formula  symmetry  case  functional  remark  result  experiment
Ba4B2ON4  Cmce  -  r2SCAN meta-GGA  -  net spin moment 0.00 μB per atom  -
LaCoGe3  I4mm  -  r2SCAN meta-GGA  -  theoretical E_gap 0.00 eV  band gap 0 eV (a metal, no gap)
Fe7NiN2  Fm-3m  -  r2SCAN meta-GGA  -  max. atomic moment 3.10 μB; saturation magnetization 2.11 T; spin polarization ratio at the Fermi energy (absolute value) 42 %; energy change from FM to the most stable non-FM ordering 87 meV per magnetic atom  -
RbY2SbS5  Cmc2_1  -  HSE06 hybrid DFT  -  theoretical E_gap 2.18 eV  -
LiTeF5  P4/n  -  r2SCAN+D4  -  theoretical density 4.02 g/cm³; energy above the lowest-energy combination of other phases -17 meV/atom  -
BeTiN2  P3m1  -  DFT (PBE)  -  E_form -1.21 eV per atom  -
Ba3Al2Si4  P-3m1  -  r2SCAN meta-GGA  -  theoretical density 3.94 g/cm³; energy above the lowest-energy combination of other phases 14 meV/atom; crystal binding energy relative to isolated atoms 4.00 eV per atom; DOS at the Fermi level 0.34 per eV per atom  -
LaOBr  P4/nmm  -  r2SCAN meta-GGA  -  rigidity modulus 28 GPa; elastic modulus 68 GPa  -
NbAs  I4_1md  -  DFT (PBE)  -  bulk modulus B0 162 GPa  bulk modulus 180 GPa (tetragonal, high-pressure XRD)
FeF4  Cmce  -  r2SCAN+U  -  cell volume per atom 12.5 A^3/atom  -
BaSrHgSn  F-43m  -  HSE06 hybrid DFT  -  theoretical Eg (direct) 0.70 eV  -
BaVO3  P63/mmc  -  r2SCAN+U  -  theoretical density 5.70 g/cm³  -
Li3MnPS  P4/nmm  transition: Néel  r2SCAN+rVV10 fit to orders, Monte Carlo  -  Néel temperature from energy mapping 514 K  -
spinel CoFe2O4  Fd-3m  -  r2SCAN meta-GGA  -  max. atomic moment 3.86 μB; saturation magnetization 1.08 T; spin polarization ratio at the Fermi energy (absolute value) 10 %; energy change from FM to the most stable non-FM ordering -145.1 meV per magnetic atom  saturation magnetisation 0.503 T (298 K)
TmPd2Sb  Fm-3m  -  r2SCAN meta-GGA  -  theoretical density 11.05 g/cm³; energy above the lowest-energy combination of other phases 115 meV/atom; DOS at the Fermi level 0.27 per eV per atom  -
Cs5Au3O2  Pbam  -  r2SCAN+rVV10  -  theoretical density 6.48 g/cm³; energy above the lowest-energy combination of other phases 15 meV/atom; crystal binding energy relative to isolated atoms 2.93 eV per atom  -
LiAuI3Br  Pc  -  r2SCAN+rVV10  -  net spin moment 0.00 μB per atom  -
RbAg3Br4  Pmn2_1  -  r2SCAN meta-GGA  -  theoretical E_gap 2.03 eV  -
Sr3TiVO7  I4mm  -  r2SCAN+U  -  cell volume per atom 12.8 A^3/atom  -
HfNi2Be3  Cmmm  nonmagnetic calculation  r2SCAN meta-GGA  -  theoretical E_gap 0.00 eV  -
LiNiSn  F-43m  -  r2SCAN meta-GGA  -  theoretical density 5.94 g/cm³; energy above the lowest-energy combination of other phases 183 meV/atom; crystal binding energy relative to isolated atoms 3.29 eV per atom; DOS at the Fermi level 0.54 per eV per atom  -
Dy2Ir2In  P4/mbm  -  DFT (PBE)  4f moments left out  net spin moment 0.00 μB per atom  -
ordered CsI0.8Br0.2  I4/m  -  r2SCAN+rVV10  -  net spin moment 0.00 μB per atom  -
Hf3Ni2IrH3  P-1  -  r2SCAN meta-GGA  -  theoretical E_gap 0.00 eV  -
Fe2MoO6  P4_2/mnm  -  r2SCAN+U  -  bulk modulus B0 206 GPa  -
WFeB  Pnma  nonmagnetic calculation  r2SCAN meta-GGA  -  cell volume per atom 10.2 A^3/atom  -
Sc4C3  I-43d  -  r2SCAN meta-GGA  -  theoretical density 3.84 g/cm³; crystal binding energy relative to isolated atoms 6.21 eV per atom  -
KNa2Bi  Fm-3m  -  DFT (PBE)  -  theoretical E_gap 0.00 eV  -
Mn2Rh4PtAlB2  P4/mbm  no spin  r2SCAN meta-GGA  -  cell volume per atom 11.9 A^3/atom  -
rutile VO2  -  double counting: following, kelvin: 600  PBEsol+DMFT at 600 K  -  share of the density of states projected onto magnetic ions at the poorer gap edge in dynamical mean-field theory (0 if there is no gap or a wide band sets it) 0.0 %  -
OsSbAs  P2_12_12_1  -  r2SCAN meta-GGA  -  E_form -0.14 eV per atom  -
Re6BeB2  I4/mcm  -  r2SCAN meta-GGA  -  bulk modulus B0 377 GPa  -